crystal; space group; case; method; result; experiment
zinc-blende CdTe; F-43m; -; PBE; average volume per atom 36 Å^3/atom; volume 34.01 Å³/atom (diffraction)
cubic calcium hexafluorozirconate; -; compare: mixture; LDA against the same mixture; energy above the competing phase assemblage in the local-density approximation 77 meV atom⁻¹; -
TlYb3; Pm-3m; -; r2SCAN; "modulus of elasticity in shear 21.5 GPa; Young's modulus of elasticity 53 GPa"; -
AuCsGa; Cmce; -; r2SCAN; formation energy -0.2 eV per atom; -